Within r²SCAN, cubic antiperovskite Ca3GeO in Pm-3m ((001) biaxial strain, ε = +3%) is found to have a density of 3.153 g/cm³, a mean distance to the nearest neighbour of 2.577 Å, a shortest distance from O to its first shell of neighbours of 2.332 Å, a longest distance from O to its first shell of neighbours of 2.428 Å and a strain normal to the (001) plane of -1.099 %.
In the lab, Cr2Te3 (P-31c) shows a net moment of 0.8 μB/atom (from magnetisation measurements). Within AM05, chromium(III) telluride (Cr2Te3) in R-3 is found to have a magnetic moment of 1.21 μB per atom.